Computed values

trigonal Ti₃CN₂ (space group P3̄m1, trigonal), (101̄0) facet, 5.2 Å thick film by PET-MAD-S 1.6 (machine-learned potential) → surface energy 3.39 J/m²
half-Heusler FeTaSb (space group F4̄3m, cubic), (110) facet, 18.9 Å thick film by WC (remark: doubtful) → calculated band gap 0.00 eV [lab value: bulk FeTaSb (F-43m): band gap 0.53 eV (room-temperature FTIR reflectance)]